DFT results

Crystal  Space group  Case  Functional  Remark  ω_max(Γ) [cm-1]  measured
As1 La1 Mn1 O6  P312  -  PET-OMat-S (machine-learned potential)  without LO-TO splitting  680  -
MnPtNi4  Cmmm  +1.5% uniaxial strain along [100], other dimensions held  r²SCAN  without LO-TO splitting  258  -
Fr2TlInI6  Fm-3m  -  r²SCAN  without LO-TO splitting  127  -
SrPbSn2O6  R3  +1.6% uniaxial strain along [0001], other dimensions held  r²SCAN  without LO-TO splitting  607  -
Ca1 La1 Pd2 Sb2  P-3m1  in the BaLaPd2Sb2 lattice  r²SCAN  without LO-TO splitting  178  -
InAl2Sb3  Imm2  -  r²SCAN  without LO-TO splitting  309  -
Cd1 Hg3 S1 Te3  Amm2  (001)-plane biaxial strain: +1.6%, cell clamped out of plane  GGA-PBEsol  without LO-TO splitting  207  -
Ge1 I1 Na1 O6  P312  -  SevenNet-0 (machine-learned potential)  without LO-TO splitting  636  -
As2 Cd2 Cu1 O8  P-1  -  GGA-PBEsol  without LO-TO splitting  822  -
Al1 As1 B3 P3  Amm2  under 3 GPa pressure  GFN1-xTB (tight binding)  without LO-TO splitting  718  -
Cs1 I1 O6 Sn1  P312  -  PBE0+SOC  without LO-TO splitting  713  -
open-framework Si (Si24)  Cmcm  +3.38% shear strain between [010] and [001]  GFN1-xTB (tight binding)  without LO-TO splitting  476  unstrained Si (diamond cubic, Fd-3m): highest zone-centre phonon = 520 cm⁻¹ (single crystal, micro-Raman)
delta′-NbN  P63/mmc  -1.6% uniaxial strain along [0001]  HSE12  without LO-TO splitting  725  -
magnesium peroxide  Pa-3  -  HSE  without LO-TO splitting  982  -
B4 Mo3  Immm  -  r²SCAN  without LO-TO splitting  773  -
Ag1 Te2 Y1  P-3m1  -  GGA-PBEsol  without LO-TO splitting  179  -
Pt2 Se7 Te1 Zr2  P3m1  +0.5% [1-100] uniaxial strain  rVV10  without LO-TO splitting  240  -
γ-gallium(II) selenide  R3m  +2% strain along [1-100], no Poisson relaxation  HSE06+D3  without LO-TO splitting  308  unstrained GaSe (γ, R3m): highest zone-centre phonon = 307.4 cm⁻¹ (single crystal, 298 K, A1 mode, Raman scattering)
Ca2 Mg1 Pd2  Immm  biaxially strained by +2.4% in the (001) plane  PET-OMAD-S (machine-learned potential)  without LO-TO splitting  257  -
Ge1 Ni1 Zr4  I422  -  GGA-PBEsol  without LO-TO splitting  253  -
Ca2 Sn1 Zn1  P4/mmm  -  HSE  without LO-TO splitting  205  -
Hf1 Mg1 Pd2  P4/mmm  -  GGA-PBEsol  without LO-TO splitting  265  -
Ge1 Hg1 Li2 Te4  I-42m  -  SevenNet-0 (machine-learned potential)  without LO-TO splitting  277  -
Li2CuPS4  I-4  -  PET-OMAD-S (machine-learned potential)  without LO-TO splitting  506  -